PBE gives GaPO4 (100) in No. 82 (4.9 Å thick film) a computed E_gap of 3.1 eV. When bulk GaPO4 (P3121) is measured, the band gap is 7.1 eV. PBE+D3 predicts that the (11-20) surface of Cd2SeTe in P3m1 (6.8 Å film) has a computed E_gap of 1.6 eV. HSE06 gives CuPt-ordered GaAlAs2 (11-20) in No. 160 (6.0 Å thick film) a computed E_gap of 0.8 eV. r²SCAN+D3(BJ)-ATM gives wurtzite InN in P63mc (remark: doubtful: the gap is so narrow that the bands may be crossed or inverted) a computed E_gap of 0.1 eV. As measured, it has a band gap of 0.7 eV (photoluminescence). revPBE predicts that the magnesium mercury zinc sulfide MgHgZn2S4 in No. 156 has a computed E_gap of 1.2 eV. HSE06@PBE gives the zirconium hafnium oxide ZrHf3O8 in No. 65 a computed E_gap of 5.7 eV. GLLB-SC predicts that MgZnGeSiN4 in P1 has a computed E_gap of 4.8 eV. PBEsol predicts that the (11-20) surface of MgFeO2 in R-3m (4.4 Å film) has a computed E_gap of 0.0 eV. rev-vdW-DF2 predicts that a sheet of WMoO6 in Pmn21 (2 layers) has a computed E_gap of 1.2 eV. HSE06@PBE predicts that CsBrF6 (11-20) in No. 148 (8.0 Å thick film) has a computed E_gap of 5.2 eV. optB88-vdW gives Ti2Ni2GeSi (100) in No. 31 (5.5 Å thick film) a computed E_gap of 0.0 eV. GW (G0W0 from PBEsol) gives rutile MgF2 in No. 136 a computed E_gap of 11.4 eV. In the lab, it shows an optical gap of 11.8 eV (single crystal). HSE06@PBE predicts that the (11-20) surface of CaHfO2F2 in R3m (7.4 Å film) has a computed E_gap of 5.8 eV. r²SCAN predicts that the gallium nitride GaN has a computed E_gap of 2.5 eV. In experiments on it, the band gap is 3.4 eV (2H). LDA gives the (110) surface of LiAsSe2 in C2/m (16.2 Å film) a computed E_gap of 0.2 eV. Experimentally, bulk LiAsSe2 (Cc) has a band gap of 1.11 eV (powder). PBE+D3(BJ) gives a sheet of PtO2 in P63mc (2 layers) a computed E_gap of 1.5 eV. Experiment gives PtO2 (P-3m1) a band gap of 1.3 eV (film, optical).